First-principles data

## Na3YBr6 (space group P21/c)
DFT-r2SCAN results
G-modulus: 9 GPa
modulus of elasticity: 23 GPa

## Co5Ti4Mg (space group R-3m, rhombohedral), (10-14) surface plane
DFT-r2SCAN results
E_vac − E_F: 3.62 eV

## Pd3RaP2 (space group C2/m, monoclinic)
DFT-r2SCAN results
calculated bandgap: 0.00 eV

## InCo8Zr3 (space group P3m1, trigonal)
DFT-r2SCAN results
E_form: -0.19 eV per atom

## InZnGd (space group P6_3/mmc, hexagonal)
DFT-r2SCAN results
V/N: 22.9 Å³ per atom

## Ca2YMn3O9 (space group Pnma)
r2SCAN+U results
V/N: 10.7 Å³ per atom

## Al7ScN8 (space group Cm, monoclinic)
DFT-r2SCAN results
mass per unit volume: 3.30 g/cm³
E_hull (compound itself excluded from the hull): 84 meV per atom
E_coh: 5.83 eV per atom

## FeB-type CuLa
the RPA on the bulk modulus (on r2SCAN's orbitals) results
bulk modulus in the random-phase approximation: 55 GPa

## Ag2ZnSnTe4 (space group I-4)
DFT-HSE06 results
magnetic moment per atom: 0.00 μB per atom

## Ge2Te3 (space group P-31m, trigonal)
derived from r2SCAN and from the RPA on formation and cohesion (on r2SCAN's orbitals) results
ΔE_f(RPA) − ΔE_f(DFT): 0.028 eV per atom

## alpha-MgCl2 (space group R-3m, rhombohedral)
DFT-r2SCAN results
V/N: 23.3 Å³ per atom
experimental value: volume = 21.88 Å³/atom (diffraction)

## SnAg2Se2S (space group Cmc2_1, orthorhombic)
DFT-r2SCAN results
G-modulus: 12 GPa
modulus of elasticity: 33.3 GPa

## FeMg2O4 (space group Cmmm, orthorhombic)
r2SCAN+U results
compression modulus: 135 GPa

## SnCaF6 (space group R-3, rhombohedral)
r2SCAN+rVV10 results
G-modulus: 16 GPa
modulus of elasticity: 37 GPa

## FePd5 (space group Cmmm)
OFR2 results
mass per unit volume: 11.38 g/cm³
DOS at E_F: 0.83 per eV per atom

## MnCs2F5 (space group P4/mmm, tetragonal)
derived from the RPA on the spins' coupling (on r2SCAN+U's orbitals) results
RPA stabilization energy of the lowest antiferro- or ferrimagnetic order over FM: 27 meV per magnetic atom